Benchmark for Sr3B2S6 (C2/c)

Volume. In the lab it is 23.05 Å³/atom (diffraction). Calculations give 23.55 Å³/atom with HSE06, 22.98 Å³/atom with r2SCAN+rVV10, 23.4 Å³/atom with r2SCANh, 23.33 Å³/atom with the learned potential PET-MAD, at its own relaxed structure and not DFT's and 23.44 Å³/atom with r2SCAN.